Q: What does r2SCAN give for Ti₂NdNaO₆ (Pmn2₁, #31) (remark: without LO-TO splitting)?
A: The maximum zone-center phonon frequency (no LO-TO splitting) is 818 cm-1.

Task: estimate the r2SCAN+rVV10 result for TiLi₂P₂ (I-42d, #122) (remark: without LO-TO splitting).
Answer: maximum zone-center phonon frequency (no LO-TO splitting) 390 cm-1

Q: What does r2SCAN+rVV10 give for Cs₃SbO₄ (Pnma, #62) (remark: without LO-TO splitting)?
A: The maximum zone-center phonon frequency (no LO-TO splitting) is 729 cm-1.

Task: estimate the r2SCAN result for RbNaB₂F₈ (P-3, #147) (remark: without LO-TO splitting).
Answer: maximum zone-center phonon frequency (no LO-TO splitting) 1114 cm-1

Measurements on Ga2CdS4 (I-4) find a highest zone-centre phonon of 363 cm⁻¹ (single crystal, room-temperature Raman).
Q: What does r2SCAN+rVV10 give for defect chalcopyrite Ga₂CdS₄ (I-4, #82) (remark: without LO-TO splitting)?
A: The maximum zone-center phonon frequency (no LO-TO splitting) is 370 cm-1.

Task: estimate the HSE06 result for PON (Cc) (remark: without LO-TO splitting).
Answer: maximum zone-center phonon frequency (no LO-TO splitting) 1339 cm-1

Q: What does r2SCAN give for NdV₂O₉I (Pbcm, #57) (remark: without LO-TO splitting)?
A: The maximum zone-center phonon frequency (no LO-TO splitting) is 1025 cm-1.

Task: estimate the r2SCAN result for ScLiBr₄ (P2/c, #13) (remark: without LO-TO splitting).
Answer: maximum zone-center phonon frequency (no LO-TO splitting) 308 cm-1

Q: What does PBEsol give for Li3Sc(BO3)2 (P-1) (remark: without LO-TO splitting)?
A: The maximum zone-center phonon frequency (no LO-TO splitting) is 1231 cm-1.

Task: estimate the r2SCAN result for URb₂O₄ (I4/mmm, #139) (remark: without LO-TO splitting).
Answer: maximum zone-center phonon frequency (no LO-TO splitting) 674 cm-1

Q: What does r2SCAN+rVV10 give for Tl2Bi2SnO6 (P-3) (remark: without LO-TO splitting)?
A: The maximum zone-center phonon frequency (no LO-TO splitting) is 606 cm-1.

Task: estimate the r2SCAN+rVV10 result for SbSCl (Pnma, #62) (remark: without LO-TO splitting).
Answer: maximum zone-center phonon frequency (no LO-TO splitting) 328 cm-1

Q: What does r2SCAN+rVV10 give for GeBr₂ (P-3m1, #164) (remark: without LO-TO splitting)?
A: The maximum zone-center phonon frequency (no LO-TO splitting) is 197 cm-1.

Q: What does r2SCAN give for OsRuSi₂ (P2₁, #4) (remark: without LO-TO splitting)?
A: The maximum zone-center phonon frequency (no LO-TO splitting) is 466 cm-1.

Task: estimate the r2SCAN+rVV10 result for Li4ZnAs2 (R3m) (remark: without LO-TO splitting).
Answer: maximum zone-center phonon frequency (no LO-TO splitting) 481 cm-1

Task: estimate the r2SCAN result for PtZnS₂ (P4₂/mmc, #131) (remark: without LO-TO splitting).
Answer: maximum zone-center phonon frequency (no LO-TO splitting) 409 cm-1

Q: What does r2SCAN give for WTeSe (Pnma, #62) (remark: without LO-TO splitting)?
A: The maximum zone-center phonon frequency (no LO-TO splitting) is 282 cm-1.

Q: What does r2SCAN+rVV10 give for SnCs₂P₂ (Ibam, #72) (remark: without LO-TO splitting)?
A: The maximum zone-center phonon frequency (no LO-TO splitting) is 333 cm-1.

Q: What does r2SCAN give for HfRbCsF₆ (F-43m, #216) (remark: without LO-TO splitting)?
A: The maximum zone-center phonon frequency (no LO-TO splitting) is 589 cm-1.

Task: estimate the r2SCAN result for CdNa₂SiO₄ (Pmn2₁, #31) (remark: without LO-TO splitting).
Answer: maximum zone-center phonon frequency (no LO-TO splitting) 915 cm-1

Task: estimate the r2SCAN result for TaAgO₃ (P-1, #2) (remark: without LO-TO splitting).
Answer: maximum zone-center phonon frequency (no LO-TO splitting) 810 cm-1

Task: estimate the r2SCAN+rVV10 result for PdScP (F-43m, #216) (remark: without LO-TO splitting).
Answer: maximum zone-center phonon frequency (no LO-TO splitting) 265 cm-1

Q: What does r2SCAN give for ZnPtC₄N₄ (Cccm, #66) (remark: without LO-TO splitting)?
A: The maximum zone-center phonon frequency (no LO-TO splitting) is 2281 cm-1.

Q: What does r2SCAN give for KNbB2O6 (Cm) (remark: without LO-TO splitting)?
A: The maximum zone-center phonon frequency (no LO-TO splitting) is 1362 cm-1.